DFT results

| formula | space group | system | functional | remark | result | observed |
|---|---|---|---|---|---|---|
| SnSi5C6 | P3m1 | - | DFT-PBE | - | orientationally averaged effective hole mass (harmonic average) 0.610 m_0 | - |
| Ni₃CuSn₂ intermetallic | P-6m2, hexagonal | - | DFT (LDA) | - | volume per atom 13.4 Å³/atom | - |
| HfZr2TiS8 | P-4m2 | - | DFT-PBEsol | - | calculated band-gap energy 0.30 eV | - |
| HfZrWC (hafnium zirconium tungsten carbide) | P-6m2, hexagonal | -3% axial strain in the [0001] direction | DFT-PBE | - | volume per atom 16.3 Å³/atom | - |
| AlSe | - | sheet, on the lattice of GaSe | DFT-PBEsol | - | VBM depth below vacuum 5.86 eV | - |
| ordered Hf₀.₅Ti₀.₅Si | Cmmm, orthorhombic | - | PET-OMAD-S (machine-learned potential) | - | volume per atom 15.7 Å³/atom | - |
| ordered Sn₀.₁₂₅Si₀.₈₇₅ | P-43m, cubic | same cell size and shape as Si₇Ge | PET-OMat-S (machine-learned potential) | - | B0 99 GPa | - |
| TlCu₄Se₃ (thallium copper selenide) | P4/mmm, tetragonal | - | DFT-PBE | - | formation energy -0.16 eV per atom | - |
| ZrWGe₂ (zirconium tungsten germanide) | Immm, orthorhombic | - | PET-OMat-S (machine-learned potential) | - | formation energy -0.06 eV per atom | - |
| ordered Sn₀.₅Si₀.₅O₂ | Cmmm, orthorhombic | - | DFT-r2SCAN | - | electron band mass 0.30 m_0 | - |
| PtNF | P3m1, trigonal | at 2 gigapascals | DFT (LDA) | - | calculated band-gap energy 0.47 eV | - |
| Cs₂LiInCl₆ (cesium lithium indium chloride) | P4/mmm, tetragonal | - | MACE-MPA-0 (machine-learned potential) | doubtful: it relaxed to a cell whose proportions differ from the given one's by over 8% | volume per atom 32.1 Å³/atom | Cs2LiInCl6 (R-3m): volume 28.02 Å³/atom (diffraction) |